Q: What does AM05 give for Cd3Mg3S2Se4 (P3m1)?
A: The computed direct band gap is 1.310 eV.

Q: What does HISS give for Al3GaInAs5 (R3m, No. 160) (on the lattice of InGaAl3P5)?
A: The computed direct band gap is 2.100 eV.

Task: estimate the AM05 result for Ca2BaO3 (Immm, No. 71).
Answer: computed direct band gap 2.350 eV

Task: estimate the HSE result for Ta3N5 (Cmcm) (+0.75% biaxial strain in the (010) plane).
Answer: computed direct band gap 2.426 eV

Experimentally, unstrained La4Se3O4 (Amm2) has a band gap of 1.89 eV (diffuse reflectance).
Task: estimate the LDA result for La4Se3O4 (Amm2, No. 38) (-1.6% biaxial strain in the (010) plane).
Answer: computed direct band gap 1.071 eV

Task: estimate the HSE result for ordered Mg0.2Cd0.8S (I-4m2, No. 119).
Answer: computed direct band gap 2.445 eV

In the lab, GaP0.8As0.2 (alloy, F-43m) shows a smallest direct gap of 2.44 eV (polycrystal, 1e+17 carriers per cm³, 300 K, electroreflectance).
Q: What does HSE give for Ga5P4As (R3m)?
A: The computed direct band gap is 2.123 eV and the harmonic mean of the directional hole effective masses is 0.232 m_0.

Q: What does r2SCANh+SOC give for YAg2RbCl6 (R-3, No. 148)?
A: The computed direct band gap is 4.587 eV.